First-principles data

Formula	Space group	System	measured	Functional	Result
Ni2GeSi	Pmm2	(110) surface, 4.6 Å film	-	PW91	electron work function 4.79 eV
CdCr₂Se₄ (cadmium chromium selenide)	I4₁/amd	arsenic replacing selenium, 1 in every 16 substituted	-	B3LYP	net magnetic moment of the simulation cell (spin only) 23 Bohr magnetons; maximum spin magnetic moment on a single atom 3.071 Bohr magnetons
LiAlS2	P3m1	(11-20) surface, 11.3 Å film	-	HSE03	EA 3.42 eV
NiCoGeSi	P4mm	(1 1 0) slab, thickness t = 6.6 Å	-	optB88-vdW	electron work function 4.69 eV
MoN (molybdenum mononitride)	P6₃/mmc	(10-10) slab, thickness t = 4.9 Å	MoN (phase not stated): work function 5.33 eV (capacitor top electrode material)	PBE	electron work function 4.22 eV
In₃AsSb₂	Imm2	(0 1 0) slab, thickness t = 6.8 Å	-	revTPSS	valence band maximum below the vacuum level 4.79 eV
Al₂PAs	R3m	(0001) biaxial strain ε = -1.2% (a {111} plane of the underlying cubic structure)	-	LDA	theoretical maximum gap around the Fermi energy 1.153 eV; theoretical electronic gap between occupied and empty levels 1.153 eV
EuGe2-type barium disilicide	-	(11-20) slab, thickness t = 8.2 Å	-	r2SCAN	surface formation energy 0.50 J m⁻²
Sn₃GeSSe₇	Pm	two-dimensional (2D) nanosheet, layer count 1	-	PBE0@PBE	theoretical band-gap energy 1.84 eV
NaCl-type lutetium bismuthide	-	(0 0 1) slab, thickness t = 18.4 Å	-	rSCAN	density of states within about 0.2 eV of the Fermi energy 0.090 states/eV per atom
HfZr2N3	I4/mmm	(001) surface, 20.4 Å film	-	PBE	electron work function 2.07 eV
cubic perovskite HgCsCl₃	-	-	volume 32.20 Å³/atom (diffraction)	RPBE	average volume per atom 31.9 Å^3/atom